CAM-B3LYP run on Sr2CrNbO6 [C2/m], +2% uniaxial strain along [010] (remark: not the ground state) finished: volume = 12.4 Å³/atom
DFT-PBEsol run on AgCu2Sn2 [No. 187] finished: lowest optical phonon at the zone centre (negative if imaginary) = -49.41 cm⁻¹
rev-vdW-DF2 run on TaNbBi2 [No. 25], (010)-plane biaxial strain: -2% finished: volume = 23.3 Å³/atom
hybrid DFT (HSE06) run on TiNiAl [No. 194] finished: bulk modulus = 147 GPa
DFT-PBEsol run on Mg2Cd3S4Se [No. 44], (001)-plane biaxial strain: +1.5% finished: calculated smallest direct gap = 1.597 eV
DFT-PBEsol run on MgZrIrNi [No. 216] finished: lowest optical phonon at the zone centre (negative if imaginary) = 133.6 cm⁻¹
r²SCAN+D4 run on InGaSSe [R3m] finished: volume = 25.5 Å³/atom
PET-MAD-S 1.6 (machine-learned potential) run on Ti3NbRu4 [No. 47] finished: lowest optical phonon at the zone centre (negative if imaginary) = 97.87 cm⁻¹
hybrid DFT (HSE06) run on Heusler MnFe2Si, (110)-plane biaxial strain: +0.8% finished: density of states within about 0.2 eV of the Fermi level = 0.332 states/eV per atom, spin polarisation near the Fermi level = -23.40 %, largest spin moment on one atom = 3.701 μB
MACE-MPA-0 (machine-learned potential) run on PdFeOTe [P4/nmm], -0.5% uniaxial strain along [110] (remark: doubtful: this method may have relaxed the cell to another structure than the given one) finished: volume = 17.4 Å³/atom
DD-r²SCANH run on Ac2O3 [No. 164], at p = 4 GPa finished: calculated band gap = 6.06 eV
EV93 run on AgNCO [No. 63] finished: calculated band gap = 2.28 eV; vs experiment: optical gap 4.0 eV (optical)
DFT-PBEsol run on V4FeW3 [No. 229], sheared by +3.6% between the [110] and [001] axes (remark: without LO-TO splitting) finished: highest zone-center phonon frequency = 329 cm-1
SevenNet-l3i5+D3(BJ) (machine-learned potential) run on BaGeAs2O8 [No. 12], (001)-plane biaxial strain: +0.5% (remark: without LO-TO splitting) finished: highest zone-center phonon frequency = 880 cm-1
DFT-PBEsol run on CsRbGe2F6 [No. 6], constrained to the CsKGe2F6 lattice (remark: without LO-TO splitting) finished: highest zone-center phonon frequency = 543 cm-1
DFT (r2SCAN) run on Sc2AgC [No. 166] finished: density of states within about 0.2 eV of the Fermi level = 0.851 states/eV per atom, mean Fermi velocity = 2.972 10⁵ m/s, Drude plasma energy (mean over directions) = 3.847 eV, Drude plasma energy (in the basal plane) = 4.109 eV, Drude plasma energy (along c) = 3.258 eV, resistivity times mean free path, ρλ (mean over directions) = 11.91 10⁻¹⁶ Ω m²
DFT (r2SCAN) run on PtAu2Zn3 [P4/mmm] (remark: without LO-TO splitting) finished: highest zone-center phonon frequency = 189 cm-1
rVV10 run on Ti2SSe3 [No. 12] finished: formation energy = -1.17 eV/atom
PET-OMAD-S (machine-learned potential) run on TiIrRhIn [No. 119], (001)-plane biaxial strain: -1% finished: energy relative to the unstrained cell = 2.079 meV/atom, mean in-plane stress, positive in tension = -2.201 GPa
DFT (r2SCAN) run on Zn3CdAs4P4 [No. 1] finished: formation energy = -0.16 eV/atom
DFT-PBEsol run on Al2NP [No. 26] finished: formation energy = -0.87 eV/atom
DFT-PBEsol run on ZrMo [No. 129] (remark: doubtful) finished: mean Fermi velocity = 3.855 10⁵ m/s
DFT (r2SCAN) run on Ca4ZnO5 [No. 79], sheared by +3.6% between the [001] and [110] axes finished: calculated band gap = 3.85 eV
PET-OMAD-S (machine-learned potential) run on Cu3Te2 [No. 164] finished: elastic constant C44 = 29.61 GPa, Poisson's ratio (Hill average) = 0.368, longitudinal speed of sound in a polycrystal = 3.655 km/s, transverse speed of sound in a polycrystal = 1.672 km/s, elastic Debye temperature = 210.2 K